Pb2Cd2CuAu [No. 22], -1.5% uniaxial strain along [001]; PBE; mean atomic volume 23.0 A^3/atom
MoMnN2 [No. 187]; SevenNet-l3i5 (machine-learned potential); mean atomic volume 9.5 A^3/atom
cubic perovskite cesium strontium fluoride; LDA (remark: without LO-TO splitting); highest phonon wavenumber at q = 0 (without LO–TO splitting) 391 1/cm
ScSbSe2Te [R3m]; PET-OMAD-S+D3(BJ) (machine-learned potential); Hill-averaged shear modulus G_H 29.22 GPa; Young's modulus (Voigt–Reuss–Hill average) 71.66 GPa; elastic constant C11 89.00 GPa; elastic constant C12 24.56 GPa; elastic constant C13 25.55 GPa; elastic constant C33 66.29 GPa
Ni4B3 [No. 15]; PBE; cell length a 6.377 Å; lattice constant b 4.894 Å; unit-cell parameter c 7.847 Å; ρ_calc 7.414 g cm⁻³; ⟨d_NN⟩ 1.987 Å; β (conventional cell) 102.2 °; vs measured: a = 6.428, b = 4.88, c = 7.819 Å (crystal structure refinement, on the paper's own axes), density 7.43 g/cm³ (monoclinic, theoretical density)
HfTiN2 [C2/m]; MACE-MPA-0 (machine-learned potential); Hill-averaged shear modulus G_H 132.4 GPa; Young's modulus (Voigt–Reuss–Hill average) 338.8 GPa; Hill-averaged Poisson ratio 0.279; longitudinal sound speed in the polycrystalline material 6.634 km/s; transverse elastic wave velocity in the polycrystal 3.672 km/s; Debye temperature (elastic) 551.9 K
rutile TiO2 [P42/mnm], +0.75% biaxial strain in the (001) plane; PBEsol; reciprocal of the direction-averaged inverse hole effective mass 3.904 m0; energy difference ΔE with respect to the unstrained lattice 1.324 meV atom⁻¹; ⟨σ_∥⟩ (tension positive) 2.683 GPa; vs measured: unstrained TiO2 (anatase, I41/amd): hole mass 0.8 m_e (298 K)
ordered ZnS0.4Te0.6 [No. 160], -2.25% uniaxial strain along [1-100], other dimensions held; PBEsol (remark: doubtful: the gap is so narrow that the bands may be inverted); m_e* 0.11 m0
InMo3Se3 [No. 176], -1% biaxial strain in the (0001) plane; PET-OMat-S (machine-learned potential); mean atomic volume 22.6 A^3/atom
ordered CdSn0.5Ge0.5O3 [No. 146]; HSE06@PBE; calculated electronic band gap 2.08 eV
tetragonal tantalum [No. 136], -0.5% biaxial strain in the (001) plane; EAM (force field); mean atomic volume 18.1 A^3/atom; vs measured: unstrained Ta (P-421m): volume 18.41 Å³/atom (diffraction)
AlGaInP3 [No. 156]; PBE; m_e* 0.11 m0
AlGa2BAs4 [No. 6]; PBE (remark: doubtful: the gap is so narrow that the bands may be crossed or inverted); calculated smallest valence-to-conduction band gap at the same k-point 0.113 eV
CdAu2Ni4Li [No. 47]; PBE (remark: doubtful); density of states within about 0.2 eV of the Fermi energy 0.922 states/eV per atom
3C-aluminum nitride; GLLB-SC; calculated smallest valence-to-conduction band gap at the same k-point 6.220 eV; vs measured: AlN (F-43m): smallest direct gap 5.93 eV (film, spectroscopic ellipsometry)
ordered Cd0.5Zn0.5Te [No. 156]; PBE; mean atomic volume 32.8 A^3/atom
Ni5PtFe2 [No. 47], -3% biaxial strain in the (001) plane; PET-OMat-S (machine-learned potential); energy difference ΔE with respect to the unstrained lattice 16.81 meV atom⁻¹; ⟨σ_∥⟩ (tension positive) -7.632 GPa
Ga2SeS [R3m]; PET-OMat-S+D3(BJ) (machine-learned potential); lowest ω_opt(Γ) (< 0 if imaginary) 60.18 1/cm
PbSiCl6 [No. 5], -2.4% uniaxial strain along [100]; PBE+D3(BJ); longest Cl bond length in the first coordination shell 2.261 Å; average strain perpendicular to the loading direction 0.824 %
2H-tin disulfide [No. 164]; HSE06; calculated smallest valence-to-conduction band gap at the same k-point 2.647 eV; vs measured: smallest direct gap 2.88 eV (CdI2 type (C6), direct transition, optical absorption)
ordered Hf0.5Ti0.5Cl4 [No. 3], +3% uniaxial strain along [001]; PBE+D3(BJ) (remark: without LO-TO splitting); highest phonon wavenumber at q = 0 (without LO–TO splitting) 440 1/cm
GaCr3 [No. 223]; PBEsol; mean atomic volume 11.7 A^3/atom; vs measured: volume 12.58 Å³/atom (diffraction)
tetragonal bilayer strontium ruthenate, -2.25% uniaxial strain along [110]; SevenNet-l3i5 (machine-learned potential); energy difference ΔE with respect to the unstrained lattice 2.682 meV atom⁻¹; uniaxial stress (tension positive) -2.803 GPa
NiCo7Fe8 [No. 123], -0.5% biaxial strain in the (001) plane; PBE; cell length a 2.833 Å; unit-cell parameter c 22.88 Å; ρ_calc 8.301 g cm⁻³; ⟨d_NN⟩ 2.459 Å; shortest Co–X distance (X in the first shell) 2.449 Å; longest Co bond length in the first coordination shell 2.463 Å
LiSbCl2I2 [P3m1], at 3 GPa; PBE+D4; density of states within about 0.2 eV of the Fermi energy 0.629 states/eV per atom
molybdenum monocarbide [No. 216], on the lattice of TaC; PBEsol; ⟨d_NN⟩ 2.076 Å; avg. NN distance at the Mo site (4 neighbors) 2.076 Å
perovskite WNaO3; r2SCAN+D3(BJ); E_form -2.31 eV atom⁻¹
LaAu3SiAl [No. 10]; PBE; density of states within about 0.2 eV of the Fermi energy 0.375 states/eV per atom
ZB indium phosphide, -2.25% uniaxial strain along [110]; rVV10; lowest ω_opt(Γ) (< 0 if imaginary) 287.7 1/cm
cadmium antimonide [No. 61]; PET-MAD-S 1.6 (machine-learned potential); mean atomic volume 29.3 A^3/atom; vs measured: volume 28.46 Å³/atom (diffraction)
HfTiV2Se8 [Cmm2]; AM05; density of states within about 0.4 eV of the Fermi energy 0.556 states/eV per atom; spin polarisation near the Fermi level 48.99 %; largest atomic spin magnetic moment 1.170 Bohr magnetons
ordered Ge0.25Si0.75O2 [No. 71], -1.5% uniaxial strain along [010]; PBEsol; uniaxial stress (tension positive) -8.416 GPa